PBE run on Ba3TiO5 in I4/mcm (remark: doubtful) finished: electron band mass = 1.45 m_0
HSE06@PBE run on BaPbHf2O6 in P4/mmm, +6.75% shear strain between [110] and [001] finished: calculated VBM–CBM gap = 4.70 eV
PET-OMat-S (machine-learned potential) run on SnPbSi4Ge6 in Pm finished: average volume per atom = 24.8 Å^3/atom
PBEsol+U run on SrPbTi2O6 in I-42m (remark: doubtful) finished: reciprocal of the direction-averaged inverse hole effective mass = 1.506 m_0
RPBE run on In3GaO6 in R3 (remark: doubtful) finished: reciprocal of the direction-averaged inverse hole effective mass = 1.671 m_0
SevenNet-l3i5 (machine-learned potential) run on ordered Sn0.25Si0.25Ge0.5 in P-4m2, -0.75% biaxial strain in the (100) plane finished: average volume per atom = 25.0 Å^3/atom
HSE06 run on Al2NP in P3m1 finished: calculated VBM–CBM gap = 0.18 eV
PBEsol run on ordered Cd0.25Zn0.75Se in P-43m finished: average volume per atom = 23.8 Å^3/atom
PBEsol run on alpha-PbF2 in Pnma, +1% biaxial strain in the (010) plane finished: calculated minimum direct energy gap = 4.463 eV [observed: unstrained PbF2 (cubic, Fm-3m): band gap 5.0 eV]
PET-MAD-S 1.6 (machine-learned potential) run on HfTiBN in R3m, +1% biaxial strain in the (0001) plane, other dimensions held finished: E(ε) − E(0) = 3.785 meV atom⁻¹, average in-plane normal stress (+ tensile, − compressive) = 5.016 GPa
PBE0@PBE run on MgSO4 in Cmcm, -2.25% uniaxial strain along [010] finished: calculated minimum direct energy gap = 8.842 eV
PBEsol run on rock-salt LaS in Fm-3m finished: average volume per atom = 24.5 Å^3/atom [observed: volume 24.24 Å³/atom (diffraction)]
r²SCAN run on MnS2 in Pa-3 finished: magnetization M = 0.33 μB per atom
r²SCAN run on HfZr2TiN4 in P2/m, +3.6% biaxial strain in the (001) plane, other dimensions held finished: average nearest-neighbor distance = 2.284 Å, shortest N–neighbor distance in the first coordination shell = 2.268 Å, largest N–ligand distance in the first coordination shell = 2.333 Å
LDA run on Al5InN4As2 in Cm finished: formation energy per atom = -0.76 eV per atom
LDA run on wurtzite ZnTe in P63mc finished: average volume per atom = 26.6 Å^3/atom [observed: volume 27.59 Å³/atom (diffraction)]
PBEsol run on α-Si3N4 in P31c (remark: doubtful) finished: reciprocal of the direction-averaged inverse hole effective mass = 1.373 m_0
PET-MAD-S 1.6 (machine-learned potential) run on YScAuGa in P-43m, at 3 GPa finished: average volume per atom = 20.3 Å^3/atom
PBEsol run on Si7C in C2/m, +2.25% biaxial strain in the (001) plane finished: average volume per atom = 17.7 Å^3/atom
PBE run on TiNb5N6 in Cmmm finished: density of electronic states g(E) within roughly 0.4 eV on either side of the Fermi level = 0.482 states/eV per atom
PBE run on PbSn4Se5 in I4/mmm, -1.2% biaxial strain in the (001) plane finished: E(ε) − E(0) = 3.363 meV atom⁻¹, average in-plane normal stress (+ tensile, − compressive) = -1.680 GPa
PET-OMat-S (machine-learned potential) run on ordered Hf1.5Ti0.5NbN3 in C2/m, -1.5% uniaxial strain along [001] finished: average volume per atom = 11.1 Å^3/atom
MACE-MPA-0 (machine-learned potential) run on Ba2SrTi3O9 in Cmmm, -2% biaxial strain in the (001) plane finished: E(ε) − E(0) = 11.02 meV atom⁻¹, average in-plane normal stress (+ tensile, − compressive) = -7.159 GPa
PBE+D3(BJ) run on Sb2Se2Te in R-3m, +2% biaxial strain in the (0001) plane (remark: without LO-TO splitting) finished: ω_max(Γ) = 184 cm-1